Simulation summary

r²SCAN+U run on orthorhombic LiFeF4 (No. 18) finished: maximum on-site magnetic moment = 4.05 μB, magnetization = 0.00 T, magnetic energy difference ΔE = E_other − EFM (lowest-energy other order) = -61 meV per magnetic atom
r²SCAN+rVV10 run on monoclinic EuGaF5 (No. 4) finished: volume per atom = 12.2 A^3/atom
an independent-particle absorption spectrum (r²SCAN, shifted to HSE06's gap) run on K2CaSnO4 (P2/m), gap: HSE06, wavelength: 589, thickness: 500 finished: calculated optical absorption edge minus bandgap = 0.25 eV, polarization-dependent absorption edge shift = 0.50 eV, α at λ = 589 nm = 0.00 per μm, maximum theoretical power conversion efficiency (PCE) of a solar absorber layer 500 nm thick = 0.3 %, real part of the complex refractive index at 589 nm = 1.83, birefringence at a wavelength of 589 nm = 0.060
r²SCAN run on trigonal NaAu3 (No. 156) finished: bulk modulus = 83 GPa
r²SCAN run on tetragonal La2Pt2GeSi5 (No. 99) finished: enthalpy of formation = -0.86 eV/atom
r²SCAN run on rhombohedral ZrFeBe2 (No. 166), NM calculation finished: shear modulus of elasticity = 53 GPa, Young's modulus = 141 GPa
r²SCAN run on rhombohedral CsRhF7 (No. 146) finished: calculated band gap = 0.24 eV
PBE run on LuBO3 (Cm) finished: volume per atom = 10.6 A^3/atom; vs measured: LuBO3 (R-3c): volume 11.31 Å³/atom (diffraction)